DFT results

| compound | symmetry | system | theory | remark | result | experiment |
|---|---|---|---|---|---|---|
| ordered W$_{0.75}$Mo$_{0.25}$Si$_{2}$ | P2/m | biaxial ε$_{∥}$ = +1.5%, (010) plane | r²SCAN | - | first-shell Mo bond distance (max.) 2.659 angstrom; lattice strain Δd/d$_{0}$ of the (010) planes -0.501 % | - |
| Hf$_{5}$CN$_{4}$ | R$\bar{3}$m | biaxial ε$_{∥}$ = -1.5%, (0001) plane | DFT-LDA | - | DOS near E$_{F}$ (about ±0.2 eV) 0.271 states/eV per atom; E(ε) − E(0) 9.052 meV per atom; average in-plane normal stress (+ tensile, − compressive) -8.223 GPa | - |
| La$_{2}$BiAlO$_{6}$ | P$\bar{6}$m2 | - | RPBE | - | average volume per atom 16.7 A^3/atom | - |
| Sc$_{2}$YGaSiO$_{8}$ | Cm | - | MACE-MPA-0 (machine-learned potential) | without LO-TO splitting | top zone-centre optical mode 794 cm-1 | - |
| Cu$_{2}$InAlO$_{4}$ | C2/m | - | GGA-PBEsol | doubtful | hole conductivity effective mass (directional harmonic mean) 3.041 m_e | - |
| HfNb3S8 | I-42m | on the lattice of HfZr3S8 | r²SCAN | doubtful | DOS near E$_{F}$ (about ±0.4 eV) 0.782 states/eV per atom | - |
| Hf$_{2}$CN | P4/mmm | - | GGA-PBEsol | - | average volume per atom 11.8 A^3/atom | - |
| SnGe$_{2}$O$_{6}$ | C222 | - | rigid-ion Morse (force field) | without LO-TO splitting | top zone-centre optical mode 1037 cm-1 | - |
| ordered Mg$_{0.5}$Cd$_{0.5}$Br$_{2}$ | - | two-dimensional structure | PBE+D3 | without LO-TO splitting | top zone-centre optical mode 295 cm-1 | - |
| wurtzite-derived magnesium germanium nitride | - | biaxial ε$_{∥}$ = +1.5%, (001) plane | PET-OMat-S (machine-learned potential) | - | average volume per atom 12.3 A^3/atom | - |
| LaCrO3 | Pm-3m | - | LAK | not the ground state | highest spin magnetic moment among all atomic sites 2.742 μB | LaCrO3 (Pnma): ordered moment 2.45 μB (for Cr, 4.2 K) |
| barium metatitanate | Pm | biaxial ε$_{∥}$ = +0.5%, (001) plane | GGA-PBEsol | - | average volume per atom 12.9 A^3/atom | unstrained BaTiO3 (R3m): volume 12.83 Å³/atom (diffraction) |
| SnZnSeTe | P4/mmm | - | DFT-LDA | - | elastic stiffness constant C$_{13}$ 27.74 GPa; elastic stiffness constant C$_{33}$ 110.5 GPa; elastic stiffness constant C$_{44}$ 17.76 GPa; polycrystalline Poisson's ratio ν (Hill average) 0.301; longitudinal sound speed in the polycrystalline material 3.849 km/s; polycrystalline transverse sound velocity 2.054 km/s | - |
| B2 TaRu | - | - | GGA-PBEsol | - | DOS near E$_{F}$ (about ±0.2 eV) 1.488 states/eV per atom | - |
| Sr$_{2}$MgReS$_{6}$ | Fm$\bar{3}$m | - | MACE-MPA-0 (machine-learned potential) | - | minimum optical phonon frequency ω$_{min}$ at the Γ point (imaginary modes negative) -99.87 cm-1 | - |
| Sr$_{2}$HfSnO$_{6}$ | C2/m | - | r²SCAN | - | formation energy from the elements -3.08 eV atom⁻¹ | - |